Calculated properties

Compound & Symmetry & Case & Theory & Remark & Result & experiment \\
\hline
B2 TlBr & - & - & MS2 & without LO-TO splitting & highest zone-center phonon frequency 38 cm-1 & zone-centre TO phonon 43 cm⁻¹ (table mostly at 300 K) \\
Re$_{3}$B & Cmcm, No. 63 & - & revTPSS & - & formation energy -0.24 eV/atom & - \\
Ga2Sn2S5 & Pna21 & on the r2SCAN structure & DD-RSH-CAM with spin-orbit coupling & - & calculated least direct gap 2.54 eV & - \\
Ni & Fm-3m & - & vdW-DF-cx & - & longitudinal speed of sound 6.23 km/s; transverse speed of sound 3.37 km/s; Debye temperature 506 K & longitudinal speed of sound 5.8 km/s (isotropic material), transverse speed of sound 3 km/s (isotropic), Debye temperature 450 K (fcc) \\
wurtzite BeO & - & - & LDA & of the electrons alone, at long wavelengths & refractive index 1.76; birefringence 0.0183 & refractive index 1.719 (hexagonal, 293 K), size of the birefringence 0.014 (single crystal) \\
AuSe & C2/m & - & HSEsol & - & calculated least direct gap 1.59 eV & - \\
WAl$_{6}$Ca$_{4}$O$_{16}$ & I$\bar{4}$3m, No. 217 & - & r2SCANh & - & lattice constant a 9.348 Å & a = 9.29 Å (diffraction) \\
MnNa$_{2}$Ge$_{2}$Se$_{6}$ & I4/mcm, No. 140 & - & GGA-PBEsol & - & lattice constant a 7.715 Å; lattice constant c 18.714 Å & a = 7.772, c = 19.077 Å (153 K, diffraction) \\